Compound  Space group  Case  Theory  Volume per atom [Å³ per atom]  expt.
Zr2NiIn  P4/mmm  -  HISS  18.9  -
Au<sub>2</sub>PdSn<sub>4</sub>  R-3m  +3% strain applied along the [0001] axis  r²SCAN+SOC  23.0  -
ordered Nb<sub>0.25</sub>Ta<sub>0.75</sub>  Immm  pressure: 8 GPa  MS0  16.9  -
ordered CdSe<sub>0.5</sub>Te<sub>0.5</sub>  Pmmn  -  PET-OMAD-S (machine-learned potential)  24.7  -
S<sub>2</sub>SeSn<sub>4</sub>Te  Cm  -  HSE  28.0  -
AlKO<sub>2</sub>  C2  -  GGA-PBEsol  19.1  AlKO2 (Pbca): volume = 14.35 Å³/atom (300 K, diffraction)
Se  C2/m  pressure: 4 GPa  r²SCAN+D3(BJ)  23.7  Se (P21/c) at ambient pressure: volume = 29.81 Å³/atom (299 K, diffraction)
AlIr<sub>2</sub>YZr  I-4m2  -1.2% strain applied along the [001] axis  mBEEF  19.5  -